trigonal SnPb2Se3 (P-3m1, #164) was studied in DFT (r2SCAN), where its heat of formation equals -0.59 eV atom⁻¹.

rhombohedral In2Al3P2Sb3 (R3m, #160) was studied in r2SCAN+D4, where its heat of formation equals -0.28 eV atom⁻¹.

Within optPBE-vdW, orthorhombic GaB4P4Sb (Imm2, #44) is found to have a heat of formation of -0.10 eV atom⁻¹.

rhombohedral Li2Ga2S3Se (R3m, #160) was studied in rVV10, where its heat of formation equals -0.59 eV atom⁻¹.

rhombohedral Ba4MgTe5 (R-3m, #166) was studied in SCAN (remark: doubtful: it includes the strain energy of another functional's geometry), where its heat of formation equals -1.76 eV atom⁻¹.

rhombohedral Ca2AuAs (R3m, #160) was studied in DFT (LDA), where its heat of formation equals -0.86 eV atom⁻¹.

Within DFT (r2SCAN), Mg2Cu3S4Te (R3m) is found to have a heat of formation of -0.60 eV atom⁻¹.

triclinic Ba2CaB2Te2Se4 (P-1, #2) was studied in DFT-PBEsol, where its heat of formation equals -0.99 eV atom⁻¹.

Within DFT-PBEsol, triclinic Na2AgTlBr3Cl3 (P1, #1) is found to have a heat of formation of -1.07 eV atom⁻¹.

CdSnSeTe (R-3m) was studied in DFT-PBEsol, where its heat of formation equals -0.37 eV atom⁻¹.

rhombohedral Ba4MgSe5 (R-3m, #166) was studied in DFT (r2SCAN), where its heat of formation equals -2.13 eV atom⁻¹.

orthorhombic Hf3Pd3CuAu2In3 (Imm2, #44) was studied in PET-OMAD-S (machine-learned potential), where its heat of formation equals -0.53 eV atom⁻¹.

hexagonal Sc3CoAl3Ge2 (P-62m, #189) was studied in hybrid DFT (HSE06), where its heat of formation equals -0.76 eV atom⁻¹.

monoclinic CsRbBi2S4 (C2, #5) was studied in PET-OMAD-S (machine-learned potential), where its heat of formation equals -0.75 eV atom⁻¹.

Within mBEEF, Cu3Au-type PtCu3 is found to have a heat of formation of -0.17 eV atom⁻¹. In experiments on it, the formation enthalpy is -0.112 eV per atom.

Within hybrid DFT (HSE06), rhombohedral Zr2IrCo3 (R-3m, #166) is found to have a heat of formation of -0.07 eV atom⁻¹.

Within PET-MAD-S 1.6+D3(BJ) (machine-learned potential), trigonal CsSnTlCl6 (P312, #149) is found to have a heat of formation of -1.34 eV atom⁻¹.

rhombohedral BGa4P4Sb (R3m, #160) was studied in r2SCAN-L (remark: doubtful: it includes the strain energy of another functional's geometry), where its heat of formation equals -0.17 eV atom⁻¹.

RbZnSb (P63/mmc) was studied in rVV10 (remark: doubtful: it includes the strain energy of another functional's geometry), where its heat of formation equals -0.42 eV atom⁻¹.

hexagonal Sc2HfZn6 (P6/mmm, #191) was studied in MACE-MPA-0 (machine-learned potential), where its heat of formation equals -0.32 eV atom⁻¹.

rhombohedral Pt4Si3Ge (R3m, #160) was studied in PET-OMAD-S (machine-learned potential), where its heat of formation equals -0.52 eV atom⁻¹.

tetragonal Mn4Fe3Ni (P4/mmm, #123) was studied in MACE-MPA-0 (machine-learned potential), where its heat of formation equals 0.05 eV atom⁻¹.

Within SCAN+rVV10, hexagonal ScCuIn (P6_3/mmc, #194) is found to have a heat of formation of -0.46 eV atom⁻¹.

orthorhombic MgGe2O5 (Cmcm, #63) was studied in DFT-PBEsol, where its heat of formation equals -1.97 eV atom⁻¹.

tetragonal CoRuAg (I4mm, #107) was studied in TPSS (remark: doubtful: it includes the strain energy of another functional's geometry), where its heat of formation equals 0.38 eV atom⁻¹.

monoclinic LaYSc2Au4Al4 (C2/m, #12) was studied in r2SCAN+SOC (remark: doubtful: it includes the strain energy of another functional's geometry), where its heat of formation equals -0.87 eV atom⁻¹.

hexagonal Ca2Al3Ge (P-6m2, #187) was studied in DFT (r2SCAN), where its heat of formation equals -0.37 eV atom⁻¹.

Within PET-OMat-S (machine-learned potential), cubic Ca4Ru (Pm-3m, #221) is found to have a heat of formation of 0.16 eV atom⁻¹.

Mg6SSe2Te3 (Pm) was studied in DFT (r2SCAN), where its heat of formation equals -1.27 eV atom⁻¹.

Within DFT-PBEsol, tetragonal LiLuOS (P4/nmm, #129) is found to have a heat of formation of -2.45 eV atom⁻¹.

Within DFT-PBEsol, hexagonal ZrZn2 (P-62m, #189) is found to have a heat of formation of -0.30 eV atom⁻¹. Experimentally, ZrZn2 (Fd-3m) has a formation enthalpy of -148 kJ/mol (298 K).

orthorhombic In2BiSbS6 (Pmn2_1, #31) was studied in AM05 (remark: doubtful: it includes the strain energy of another functional's geometry), where its heat of formation equals -0.40 eV atom⁻¹.